{"compound": "ordered Hf0.5Zr0.5B2", "space_group": "Immm, orthorhombic", "method": "PBE", "volume [Å³/atom]": 10}
{"compound": "Hf3TiS8", "space_group": "P2/m", "method": "r2SCAN+D3(BJ)", "volume [Å³/atom]": 21}
{"compound": "Nb6PbSn", "space_group": "Pm-3, cubic", "method": "PBEsol", "volume [Å³/atom]": 18}
{"compound": "MoSSe", "space_group": "P63mc, hexagonal", "method": "SevenNet-l3i5+D3(BJ) (machine-learned potential)", "volume [Å³/atom]": 18}
{"compound": "HfO4V", "space_group": "P-421m, tetragonal", "method": "PBEsol", "volume [Å³/atom]": 11}
{"compound": "ordered Hf0.5Zr0.5GeO4", "space_group": "I-4, tetragonal", "method": "MACE-MPA-0 (machine-learned potential)", "volume [Å³/atom]": 11}
{"compound": "chalcopyrite silver aluminum selenide", "lab value": "volume = 23.83 Å³/atom (diffraction)", "method": "PBE+D3(BJ)", "volume [Å³/atom]": 25}
{"compound": "ordered ScAs0.25P0.75", "space_group": "Pm-3m, cubic", "method": "r2SCAN", "volume [Å³/atom]": 19}